Calculated properties

Task: estimate the HSE03 result for hexagonal Gd2O2S (space group P-3m1).
Answer: largest local magnetic moment (spin contribution) 6.932 Bohr magnetons
In experiments on it, the ordered moment is 6.78 μB (powder, for Gd, 1.8 K, magnetisation plateau above 12 T).

Task: estimate the HSE06 hybrid DFT result for NbTi₂C(110) (space group No. 12) (d_slab = 10.3 Å).
Answer: average DOS within approximately ±0.2 eV of the Fermi level 0.629 states/eV per atom